Simulation summary

| Formula | Symmetry | Theory | Average volume per atom [Å³ per atom] | measured |
|---|---|---|---|---|
| Ba3Lu4O9 | R3 | r²SCAN | 16 | volume = 16.24 Å³/atom (diffraction) |